First-principles data

Mg2BaSi2O7 [C2/c, #15], [100] axis strained uniaxially by -1% | PBEsol (remark: without LO-TO splitting) | top zone-centre optical mode: 1014 1/cm
zinc-blende SnGe | AM05 (remark: without LO-TO splitting) | top zone-centre optical mode: 228 1/cm
Pd6YSb [P4/mmm, #123] | PBEsol (remark: without LO-TO splitting) | top zone-centre optical mode: 201 1/cm
La8As2Sb2SeS3 [C2/m, #12] | PET-OMat-S (machine-learned potential) (remark: without LO-TO splitting) | top zone-centre optical mode: 221 1/cm
Cd5SSe4 [I4/m, #87] | PET-OMat-S (machine-learned potential) (remark: without LO-TO splitting) | top zone-centre optical mode: 188 1/cm
TiBa2OS3 [Immm, #71] | SevenNet-0+D3(BJ) (machine-learned potential) (remark: without LO-TO splitting) | top zone-centre optical mode: 326 1/cm
Cd2Al3 [P-3m1] | HSE06 (remark: without LO-TO splitting) | top zone-centre optical mode: 220 1/cm
CS2 [Pnma], at 2 GPa | PBEsol+D3(BJ) (remark: without LO-TO splitting) | top zone-centre optical mode: 1532 1/cm; vs measured: CS2 (Cmce) at ambient pressure: highest zone-centre phonon = 1530 cm⁻¹ (ATR infrared)
Lu3O8 [P-62m, #189] | r2SCAN (remark: without LO-TO splitting) | top zone-centre optical mode: 509 1/cm
CuMo2Ti3 [P-3m1, #164] | EAM (force field) (remark: without LO-TO splitting) | top zone-centre optical mode: 267 1/cm
ZrCoNi [Cmcm] | PBEsol (remark: without LO-TO splitting) | top zone-centre optical mode: 288 1/cm
Ag2Sc3 [I4/mmm, #139] | HSE06 (remark: without LO-TO splitting) | top zone-centre optical mode: 238 1/cm
C4H6N6S3 [C2/c] | SevenNet-0+D3(BJ) (machine-learned potential) (remark: without LO-TO splitting) | top zone-centre optical mode: 3322 1/cm
CuPd3Mg4 [R-3m, #166] | PET-OMat-S (machine-learned potential) (remark: without LO-TO splitting) | top zone-centre optical mode: 278 1/cm
C5H8Cl8V2O5 [P21/c, #14] | PET-OMat-S+D3(BJ) (machine-learned potential) (remark: without LO-TO splitting) | top zone-centre optical mode: 3148 1/cm
Sn3Cu2AuPd6 [Pmmm, #47], ε_biax = -1.5% in the (010) plane | SevenNet-0 (machine-learned potential) (remark: without LO-TO splitting) | top zone-centre optical mode: 170 1/cm
Zr5NbC5 [C2/m] | PET-OMAD-S (machine-learned potential) (remark: without LO-TO splitting) | top zone-centre optical mode: 606 1/cm
In2CS [P-4m2, #115] | PET-OMat-S (machine-learned potential) (remark: without LO-TO splitting) | top zone-centre optical mode: 536 1/cm
NbZr3CN2 [Imm2, #44] | PET-OMat-S (machine-learned potential) (remark: without LO-TO splitting) | top zone-centre optical mode: 570 1/cm
FeMn5Co6 [C2/m, #12] | MEAM (force field) (remark: without LO-TO splitting) | top zone-centre optical mode: 293 1/cm
Cd5Be3Se6Te2 [R3m] | PET-MAD-S 1.6 (machine-learned potential) (remark: without LO-TO splitting) | top zone-centre optical mode: 551 1/cm
CuFePb [P4/nmm] | r2SCAN (remark: without LO-TO splitting) | top zone-centre optical mode: 210 1/cm
TaTi2SiC4 [P3m1] | PET-OMat-S (machine-learned potential) (remark: without LO-TO splitting) | top zone-centre optical mode: 765 1/cm
Fe2CoNi4 [Imm2] | PET-OMat-S (machine-learned potential) (remark: without LO-TO splitting) | top zone-centre optical mode: 273 1/cm